DFT results

Nb2InC [R3m] by PET-OMat-S (machine-learned potential) => atomic volume 16 Å3/atom
rhombohedral ordered In$_{0.6}$Al$_{0.4}$P$_{0.8}$Sb$_{0.2}$ [R3m] by DFT-PBEsol => atomic volume 25 Å3/atom
orthorhombic Ba$_{2}$AlInO$_{5}$ [Fmm2] by DFT-r2SCAN => atomic volume 16 Å3/atom; vs experimental value: Ba2AlInO5 (P63/mmc): volume 15.78 Å³/atom (diffraction)
tetragonal BeZn$_{2}$ [I4/mmm] by DFT-HSE06 => atomic volume 13 Å3/atom
cubic TiTaCr$_{4}$ [F$\bar{4}$3m] by optB88-vdW => atomic volume 13 Å3/atom
Na3Sr3Zn3BiAs2 [Imm2] by PET-OMat-S (machine-learned potential) => atomic volume 27 Å3/atom
orthorhombic K$_{3}$Na$_{6}$As$_{2}$P [Immm], +1.5% biaxial strain in the (010) plane by PET-OMat-S (machine-learned potential) => atomic volume 26 Å3/atom
tetragonal CaCu$_{2}$SiP [I4mm] by PET-OMat-S (machine-learned potential) => atomic volume 16 Å3/atom
cubic KCdIrH$_{6}$ [F$\bar{4}$3m] by PET-MAD-S 1.6 (machine-learned potential) => atomic volume 11 Å3/atom
tetragonal ordered Ba$_{0.5}$Sr$_{1.5}$Zn [P4mm], -1% uniaxial strain along [001] by DFT-PBEsol => atomic volume 36 Å3/atom
Mg3ZnO4 [P-6m2], +1% uniaxial strain along [11-20] by DFT-r2SCAN => atomic volume 11 Å3/atom
MoNi3 [Pmmm] by SG4 => atomic volume 12 Å3/atom; vs experimental value: MoNi3 (Pmmn): volume 11.90 Å³/atom (diffraction)